Calculated properties

Compound  Space group  Method  Result  experimental value
MnIrSn  F-43m  r2SCANh  formation energy -0.38 eV per atom  -
CuSe3Br  Pmna  r2SCAN  volume 26.4 Å³ per atom  volume = 24.80 Å³/atom (diffraction)
rhombohedral CdCl2  R-3m  r2SCANh  highest phonon at Γ with LO-TO splitting 236 cm⁻¹  -
cubic YB6  Pm-3m  vdW-DF3-opt2  longitudinal speed of sound 8.63 km/s; transverse speed of sound 4.57 km/s; Debye temperature 639 K  Debye temperature = 922 K
full-Heusler Ni2HfSn  Fm-3m  r2SCAN  lattice constant a 6.227 Å  a = 6.237 Å (AlCu2Mn type, powder)
tetragonal ZrAu2  I4/mmm  r2SCAN+rVV10  cohesive energy 5.18 eV per atom  -
ceria (CeO2)  Fm-3m  r2SCAN  isotropic shear modulus 77.6 GPa; isotropic Young's modulus 205 GPa; elastic constant C11 360 GPa; elastic constant C12 104 GPa; elastic constant C13 104 GPa; elastic constant C33 360 GPa  shear modulus = 82.7 GPa (cubic fluorite, ceramic, ultrasonic shear sound speed and XRD density), Young's modulus = 215 GPa (polycrystal, nanoindentation), C11 = 403 GPa (fluorite, single crystal, 298 K), C12 = 105 GPa (fluorite, single crystal, 298 K)
TmAu3  Pmmn  PBE0  formation energy -0.74 eV per atom  -
rutile SnO2  P42/mnm  vdW-DF3-opt2  elastic constant C33 391 GPa; elastic constant C44 88.5 GPa; elastic constant C66 190 GPa  C33 = 449.6 GPa (single crystal), C44 = 103 GPa (single crystal, ultrasonic pulse superposition), C66 = 207.4 GPa (single crystal)
rutile (TiO2)  -  optB88-vdW  calculated least direct gap 1.83 eV  smallest direct gap = 3.2 eV (rutile)
L12 FePd3  Pm-3m  revPBE+D3  volume 14.0 Å³ per atom  -
L12 LiAl3  -  revPBE  bulk modulus 62 GPa  -
hcp Tc  -  PBE+D3  volume 14.1 Å³ per atom  volume = 14.30 Å³/atom (diffraction)
B20 CoSi  P213  r2SCANh  elastic constant C33 443 GPa; elastic constant C44 143 GPa; elastic constant C66 143 GPa  C44 = 115.9 GPa (single crystal, 300 K)
1T-ZrS2  P-3m1  r2SCANh  formation energy -1.84 eV per atom  formation enthalpy = -135.3 kcal/mol, or -1.956 eV/atom (298 K)
rock-salt BaSe  Fm-3m  r2SCAN  bulk modulus 39 GPa  bulk modulus = 36 GPa (rock-salt)